| crystal | symmetry | functional | theoretical E_gap [eV] | experimental value |
|---|---|---|---|---|
| RbNa3Ag2Sb2 | Pm | HSE06 | 1.0 | - |
| CsBaTa6Cl18 | P-31c | r2SCAN+rVV10 | 0.0 | - |
| BaSr7MnTi7O24 | R3m | HSE06 | 3.2 | - |
| RbScSe4 | P4/nbm | HSE06 | 0.9 | - |
| NaBa2CuO4 | P4/mmm | HSE06 | 2.1 | - |
| Ta5Nb6Au | Immm | r2SCAN | 0.0 | - |
| BaGe2O5 (barium digermanate) | Cmce | GW (G0W0@r2SCAN) | 4.6 | - |
| LaMgB5O10 | P21/c | HSE06 | 7.8 | - |
| Hf3N4 (trihafnium tetranitride) | Pnma | HSE06 | 1.9 | Hf3N4 (I-43d): band gap = 2.05 eV (soft X-ray absorption and emission spectroscopy) |
| Cs3CdH5 | I4/mcm | HSE06 | 3.6 | - |
| YbCmV2O8 | I-4m2 | HSE06 | 4.0 | - |
| C12H40As2Mn3N8S8 | P-1 | HSE06 | 2.5 | - |
| Ba2UF8 | I4/mmm | r2SCAN+U | 1.9 | - |
| Mn3In2F8 | C2/m | HSE06 | 3.7 | - |
| KCaNiCl6 | C2 | HSE06 | 1.6 | - |
| Tl2Cu2PaS4 | C2/m | HSE06 | 1.2 | - |